First-principles data

| Crystal | Symmetry | System | Functional | Remark | Result | expt. |
|---|---|---|---|---|---|---|
| 2H-NbSe2 | - | neutral native Se interstitial, niobium-rich, 24 atoms/cell | r²SCAN+D3(BJ) | - | E_form 3.2 eV | - |
| TiSiO4 | F-43m | - | rigid-ion Morse (force field) | - | average volume per atom 20 Å³/atom | - |
| cotunnite-type SrH2 | Pnma | (001) surface, 10.8 Å film | r2SCAN | - | separation of the film's two opposite outermost atomic planes 9.474 angstrom; shortest interatomic distance 2.390 angstrom | - |
| ordered W0.5Mo0.5SSe | Pm | two-dimensional structure, 2L | HSE06@PBE | - | calculated band gap 1.4 eV | W0.5Mo0.5SSe (alloy, P63/mmc): optical gap = 1.74 eV (nanostructure, UV-Vis absorbance) |
| Co | Fm-3m | - | PBEsol | - | N(E) within ~0.4 eV of EF 1.103 states/eV per atom; near-EF spin polarization -71.51 %; largest local spin magnetic moment μ_spin 1.744 Bohr magnetons | Co (cubic close-packed (fcc), nanocrystalline, Fm-3m): ordered moment = 1.8 μB (film, 21.6 nm, for Co, 300 K, SQUID magnetometry) |
| CoAl2 | P-3m1 | Zn atom occupying a Co lattice site, 12.5% Zn doping | PBE | - | N(E) within ~0.4 eV of EF 0.701 states/eV per atom; near-EF spin polarization -40.41 %; net spin magnetic moment per cell 9.22 Bohr magnetons; largest local spin magnetic moment μ_spin 1.495 Bohr magnetons | - |
| Sr2Pb2O3S | Fmm2 | - | vdW-DF-C09 | - | calculated largest spacing between adjacent energy levels near the Fermi level 0.448 eV; calculated electronic gap between occupied and empty levels 0.448 eV | - |
| PtHg4 | Im-3m | Mg substituting for Hg, 25% Mg | PBEsol | - | N(E) within ~0.4 eV of EF 0.209 states/eV per atom | - |
| BaSn3 | P6_3/mmc | - | PBEsol | - | lattice constant a 7.229 angstrom; length of lattice vector c 5.390 angstrom; mass density 6.718 g/cc; mean NN distance 3.210 angstrom; shortest interatomic distance 3.078 angstrom | a = 7.254, c = 5.5 Å (hexagonal Ni3Sn type, 300 K, X-ray diffraction) |
| ordered CdS0.5Se0.5 | R3m | (11-20) slab, d_slab = 4.2 Å | PBEsol | - | VBM depth below vacuum 5.8 eV | - |
| eta2-AlCu | C2/m | (100) slab, d_slab = 4.0 Å | EAM (force field) | - | surface energy γ 1.2 J/m² | - |
| GaAlO3 | R3c | (11-20) slab, d_slab = 4.9 Å | PBE+D3(BJ) | - | calculated band gap 2.0 eV | GaAlO3 (alloy, R-3c): band gap = 6.45 eV (film, XPS energy-loss onset) |
| BiSbSe2Te | R3m | - | PBE+D3(BJ) | - | average volume per atom 29 Å³/atom | - |
| TiRuNiAl | P4mm | (110) slab, d_slab = 8.6 Å | PBEsol | - | workfunction 4.6 eV | - |
| W2TiVS5Te3 | Cm | - | r²SCAN+D3(BJ) | - | V–neighbour distance averaged over the 4 closest atoms 2.359 angstrom; Ti–neighbour distance averaged over the 4 closest atoms 2.407 angstrom | - |
| ilmenite-type MgGeO3 | R-3 | (0001) surface, 4.6 Å film | r2SCAN | - | E_vac − E_CBM 1.3 eV | - |
| Hf4S7O | P1 | - | WC | - | ΔHf -1.8 eV/atom | - |
| ordered TiSi0.5Ge0.5 | C2/m | (010) slab, d_slab = 9.1 Å | r²SCAN+rVV10 | - | workfunction 4.2 eV | - |
| C15 ZrMo2 | Fd-3m | Ti atom occupying a Zr lattice site, substituted fraction x = 1/8 | r2SCAN | - | N(E) within ~0.4 eV of EF 0.585 states/eV per atom | - |
| α-GeSe | - | two-dimensional structure, 2L | r²SCAN+rVV10 | - | directionally averaged hole effective mass (harmonic mean) 0.264 m_e | - |
| TaNbN | P31m | As atom occupying a N lattice site (site 1 of 2), substituted fraction x = 1/9 | vdW-DF-C09 | - | N(E) within ~0.4 eV of EF 0.443 states/eV per atom | - |
| ordered W0.5Mo0.5S0.5Se1.5 | P3m1 | N atom occupying a Se lattice site (site 1 of 3), substituted fraction x = 1/12 | vdW-DF2 | - | calculated electronic gap between occupied and empty levels 0.000 eV | - |
| Nb5C2N3 | P-6m2 | neutral Nb vacancy (next to 6 C), 40-atom cell | r2SCAN | - | N(E) within ~0.4 eV of EF 0.336 states/eV per atom | - |
| GaBNSb | R3m | (11-20) slab, d_slab = 5.2 Å | PBEsol | - | mean NN distance 1.777 angstrom; separation of the film's two opposite outermost atomic planes 4.230 angstrom; shortest interatomic distance 1.387 angstrom | - |
| Cu3Au-type VPt3 | - | neutral B interstitial, calculated in a cell of 32 atoms | PBE | - | N(E) within ~0.4 eV of EF 0.982 states/eV per atom; near-EF spin polarization 74.77 %; net spin magnetic moment per cell 11.96 Bohr magnetons; largest local spin magnetic moment μ_spin 1.584 Bohr magnetons | - |
| Ba2PdO3 | Immm | - | PBEsol | - | N(E) within ~0.4 eV of EF 0.203 states/eV per atom | - |
| TiBiAlRuO6 | R3 | - | MACE-MPA-0 (machine-learned potential) | - | average volume per atom 12 Å³/atom | - |
| AgInTe2 chalcopyrite | - | - | PBEsol | - | Voigt–Reuss–Hill shear modulus 14.48 GPa; Young's modulus E in the Hill approximation 39.19 GPa; C11 56.18 GPa; C12 38.65 GPa; C13 38.64 GPa; C33 56.07 GPa | - |
| Ga4NP3 | P-4m2 | neutral native P interstitial, calculated in a cell of 32 atoms | HSE06 | - | calculated largest spacing between adjacent energy levels near the Fermi level 1.003 eV; calculated electronic gap between occupied and empty levels 1.003 eV; net spin magnetic moment per cell 1 Bohr magnetons; largest local spin magnetic moment μ_spin 0.102 Bohr magnetons | - |
| ScInGa2O6 | P-3m1 | (10-10) slab, d_slab = 8.6 Å | PBE | - | VBM depth below vacuum 6.3 eV | - |
| alpha-GeTe | - | - | optB86b-vdW | doubtful: it includes the strain energy of another functional's geometry | ΔHf -0.1 eV/atom | formation enthalpy = -33.5 kJ/mol |
| ordered Ga0.4Al0.6Sb | Imm2 | - | r2SCAN | - | ΔHf -0.2 eV/atom | - |